Computed values

We ran r2SCAN on Fe$_4$PdCo$_2$ (I4mm) ((110) plane strained biaxially by +0.8%) and found that its lattice strain Δd/d$_0$ of the (110) planes is -0.722 %.
We ran PBEsol on Zn2SeO (P-4m2) and found that its bulk modulus B$_0$ is 94 GPa.
We ran r2SCAN on YLiCs$_2$I$_6$ (Fm$\bar{3}$m) (remark: doubtful) and found that its hole effective mass (harmonic mean over directions) is 0.928 mₑ.
When sodium tantalate (Pnma) (at a pressure of 3 GPa) is calculated with SG4, the computed band gap E$_g$ is 2.34 eV. As measured, NaTaO3 (perovskite, Pnma) at ambient pressure has a band gap of 4.0 eV (powder, diffuse reflectance).
We ran LDA on Nb2Hf2S7Te (Pm) (remark: doubtful: it includes the strain energy of another functional's geometry) and found that its ΔH$_f$ is -1.22 eV atom⁻¹.
When RuMg$_2$H$_6$ (Fm$\bar{3}$m) (uniaxial [111] strain of +1%) is calculated with B1WC, the computed minimum direct energy gap is 4.400 eV.
When Co$_2$PtCuO$_4$ (P2/m) is calculated with LDA, the computed band gap E$_g$ is 0.00 eV.
We ran r2SCAN on Pt$_4$Fe$_5$ (I4/mmm) (in the ferromagnetic phase) and found that its magnetic moment per atom is 1.91 Bohr magnetons per atom.
We ran MACE-MPA-0 (machine-learned potential) on Ni$_9$PtCo$_2$ (P4/mmm) and found that its ΔH$_f$ is -0.02 eV atom⁻¹.
When AlIn$_4$P$_4$Sb (R3m) (+1% strain along [0001], no Poisson relaxation) is calculated with r2SCAN, the strain energy per atom is 0.997 meV/atom and the uniaxial stress (tension positive) is 1.244 GPa.
When GaKTe$_2$ (I$\bar{4}$2d) is calculated with HSE06, the computed band gap E$_g$ is 2.12 eV.
When ZrCu$_2$Cs$_2$Te$_4$ (C2) is calculated with SG4 (remark: doubtful: it includes the strain energy of another functional's geometry), the ΔH$_f$ is -0.58 eV atom⁻¹.
We ran HSE06 on Mg$_4$RbSb$_3$ (P4/mmm) (uniaxial [001] strain of -1%) and found that its CBM effective mass is 0.36 mₑ.
We ran SevenNet-l3i5 (machine-learned potential) on WMo3P6Sb2 (Cm) and found that its ΔH$_f$ is -0.36 eV atom⁻¹.
We ran PBEsol on FeRhZr$_4$ (I422) and found that its ΔH$_f$ is -0.36 eV atom⁻¹.
We ran MS0 on SnPb$_3$Se$_4$ (C2/m) (at a pressure of 2 GPa) and found that its volume per atom is 27.6 A^3/atom.